CdI2-type HfS2; r2SCAN; calculated band gap: 1.16 eV [measured: band gap = 1.7 eV]
C6Ta5Ti (space group P-3m1); r2SCAN; density of states within about 0.4 eV of the Fermi level: 0.296 states/eV per atom
YRe2SiC (space group Cmcm), +1% biaxial strain in the (001) plane; PBE; lattice constant a: 3.986 Å; lattice constant b: 11.01 Å; lattice constant c: 7.209 Å; density: 10.53 g/cm³; mean distance to the nearest neighbour: 2.211 Å; shortest distance from Re to its first shell of neighbours: 1.950 Å
hcp Al (space group P6_3/mmc); EAM (force field); volume: 17.0 Å³ per atom [measured: Al (Fm-3m): volume = 16.60 Å³/atom (diffraction)]
HfTiO4 (space group I41md), +2.25% biaxial strain in the (001) plane; GW (G0W0@PBE); calculated smallest direct gap: 4.083 eV
Ga3B3As2Sb4 (space group Cm); PBEsol; density: 5.770 g/cm³; mean distance to the nearest neighbour: 2.282 Å; lattice constant a: 20.21 Å; lattice constant b: 3.872 Å; lattice constant c: 6.825 Å; β of the conventional cell: 108.8 °
NiPdRh4S8 (space group F-43m), pressure: 3 GPa; MACE-MPA-0 (machine-learned potential); volume: 16.6 Å³ per atom
ordered KCl0.5Br0.5 (space group R-3m), +0.75% equibiaxial strain in (0001); PET-OMat-S (machine-learned potential) (remark: without LO-TO splitting); top optical phonon: 137 cm⁻¹
EuGaO3 (space group C2/m), +1.6% axial strain along [100] at fixed cross-section; PET-OMat-S (machine-learned potential); energy relative to the unstrained cell: 1.927 meV/atom; uniaxial stress, positive in tension: 2.610 GPa
B6P (space group R-3m), +1% equibiaxial strain in (10-10); PBEsol; calculated smallest direct gap: 2.413 eV
NaMnO2 (space group P-1), -3% biaxial strain in the (001) plane; PBE; largest spin moment on one atom: 3.395 μB [measured: unstrained NaMnO2 (P-1): ordered moment = 2.92 μB (for Mn, neutron powder diffraction)]
TiWRu2 (space group P4/mmm); PBEsol; energy of formation: -0.27 eV per atom
Sr2AlSbO6 (space group Fm-3m), +1.5% uniaxial strain along [110]; PBE; volume: 12.2 Å³ per atom
HfMoP2 (space group P-3m1), +1.2% strain applied along the [11-20] axis; LDA; density of states within about 0.2 eV of the Fermi level: 0.428 states/eV per atom
Cl2HfN2Ti (space group Pmm2); SevenNet-0+D3(BJ) (machine-learned potential); bulk modulus: 42 GPa
BiGeInSe4 (space group I-4m2); PET-OMat-S (machine-learned potential); lowest optical phonon at the zone centre (negative if imaginary): -111.7 cm⁻¹
zinc-blende CdO, +2% equibiaxial strain in (110); MACE-MPA-0 (machine-learned potential) (remark: without LO-TO splitting); top optical phonon: 303 cm⁻¹ [measured: unstrained CdO (rocksalt, Fm-3m): highest zone-centre phonon = 262 cm⁻¹ (infrared measurements)]
Al5BiSb4 (space group I-4m2); PBEsol (remark: doubtful: it includes the strain energy of another functional's geometry); energy of formation: -0.06 eV per atom
AlN, +1.6% strain applied along the [0001] axis; MEAM (force field) (remark: without LO-TO splitting); top optical phonon: 797 cm⁻¹ [measured: AlN (F-43m): highest zone-centre phonon = 646 cm⁻¹ (film, infrared spectroscopic ellipsometry)]
AgCo3W2 (space group R-3m); optB88-vdW; net moment: 0.49 μB per atom
Sb (space group Pm-3m); PBE+D3(BJ); volume: 28.7 Å³ per atom [measured: volume = 31.55 Å³/atom (diffraction)]
Ge2Se3Sn (space group Cm), +1.6% equibiaxial strain in (001); MS2; calculated band gap: 0.38 eV
K2SnCl6 (space group Fm-3m), -1.2% uniaxial strain along [110]; LDA; calculated band gap: 2.01 eV
CoCu2Ni (space group Imm2), -1.5% strain applied along the [001] axis; PBEsol; lattice constant a: 2.481 Å; lattice constant b: 8.311 Å; lattice constant c: 4.221 Å; density: 9.337 g/cm³; mean distance to the nearest neighbour: 2.448 Å; shortest distance from Ni to its first shell of neighbours: 2.448 Å
Al4N3P (space group P3m1); PET-OMat-S (machine-learned potential); shear modulus (Hill average): 79.71 GPa; Young's modulus (Hill average): 201.5 GPa; elastic constant C11: 239.4 GPa; elastic constant C12: 77.36 GPa; elastic constant C13: 91.44 GPa; elastic constant C33: 288.2 GPa
C3Ge2Mo (space group P6_3mc); PET-OMat-S (machine-learned potential); lowest optical phonon at the zone centre (negative if imaginary): 57.61 cm⁻¹
Ag2TaNbO6 (space group R3); LDA; volume: 11.7 Å³ per atom
Bi2Sb2SnTe7 (space group P-3m1); r2SCAN (remark: doubtful: it includes the strain energy of another functional's geometry); energy of formation: -0.19 eV per atom
VSSe, sheet; PBEsol; net moment: 0.29 μB per atom
ordered In0.25Ga0.75Te (space group P3m1), -2% strain applied along the [1-100] axis; PBE+D3(BJ); volume: 30.7 Å³ per atom
HfN4Nb2Zr (space group P2/m); SevenNet-0 (machine-learned potential); bulk modulus: 257 GPa
GdLaP9Si (space group P2_1/m); PBE+U; largest spin moment on one atom: 6.920 μB